Simulation summary

formula	symmetry	system	lab value	functional	remark	theoretical band gap [eV]
orthorhombic Pb3SrO4	No. 65	-	-	MS0	doubtful: the gap is so narrow that the bands may be crossed or inverted	0.05
rhombohedral YTi2	No. 166	-	-	DFT-HSE06	-	0.00
trigonal SrBeAsH	No. 156	-	-	DFT-HSE06	-	2.17
BaSr3Mg2As4	Cm	on the lattice of BaSr3Mg2P4	-	GW (G0W0 from r2SCAN)	-	1.86
Cu4Ni	C2/m	-	Cu0.8Ni0.2 (alloy): band gap = 0 eV (metallic, no gap)	DFT-r2SCAN	-	0.00
monoclinic Ir2P2TeS	No. 4	-	-	DFT-r2SCAN	-	1.26
tetragonal AgCuSc2S4	No. 121	-	-	DFT-HSE06	-	2.53
monoclinic barium aluminum oxide (BaAl2O4)	No. 5	uniaxial strain ∥ [001]: -1.2%	unstrained BaAl2O4 (P63): band gap = 5.8 eV (approximate)	optB88-vdW	-	4.13
geikielite (magnesium titanium trioxide)	-	uniaxial strain ∥ [1-100]: -3.6%	unstrained MgTiO3 (geikielite, R-3): band gap = 3.7 eV	DFT-HSE06	-	5.19
Cs2Be2Br3Cl3	P1	-	-	DFT-HSE06	-	6.33
monoclinic AlInSiS	No. 9	-	-	DFT-HSE06	-	1.95
tetragonal NiAuSn	No. 139	uniaxial strain ∥ [100]: -1.5%	-	DFT-HSE06	-	0.00
hexagonal NiAl2	No. 189	using the IrAl2 cell parameters	-	LAK	-	0.00
cubic YScPd2	No. 225	-	-	DFT-HSE06	-	0.00
rhombohedral CaB2SiO6	No. 148	ε_biax = -1% in the (11-20) plane	-	DFT-r2SCAN	-	6.74
orthorhombic barium silicide	-	-	band gap = 1.3 eV	DFT-HSE06	-	1.35
orthorhombic Rb2AuCl	No. 63	-	-	DFT-HSE06	-	0.76
monoclinic Zr2NiS4	No. 8	-	-	DFT-HSE06	-	0.80
rhombohedral indium(II) sulfide (InS)	No. 160	ε_biax = -1.2% in the (0001) plane	unstrained InS (Pnnm): band gap = 1.9 eV (single crystal, 300 K, optical measurements)	HSEsol	-	1.81
tetragonal InZn5	No. 123	-	-	optB88-vdW	-	0.00
trigonal V2Fe	No. 164	-	-	MS2	-	0.00
orthorhombic Sr2CdO3	No. 71	-	-	DFT-HSE06	-	3.23
trigonal CsHgBiF6	No. 143	-	-	DFT-HSE06	-	4.18
AgCu2PS4	I-42m	-	-	DFT-r2SCAN	-	1.63
hexagonal Fe6BSiGe	No. 174	-	-	HISS	-	0.00
Mg3BN3	P63/mmc	-0.75% biaxial strain in the (0001) plane	-	DFT-HSE06	-	2.68
orthorhombic trifluorosilane (SiHF3)	No. 36	at a pressure of 1.5 GPa	-	HSE06+D3	-	10.16
Ca2SiGe3O10	P-1	-	-	HISS	-	6.03
orthorhombic ordered Ga0.2Al0.8N	No. 71	-	-	DFT-HSE06	-	4.54
tetragonal LaScIr	No. 129	-	-	DFT-HSE06	-	0.00
orthorhombic LaAgInGa2	No. 44	-	-	MS0	-	0.00
Cu2Sb-type manganese aluminum germanide	-	at a pressure of 20 GPa	MnAlGe (P4/nmm) at ambient pressure: band gap = 0 eV (metallic, no gap)	HSEsol	-	0.00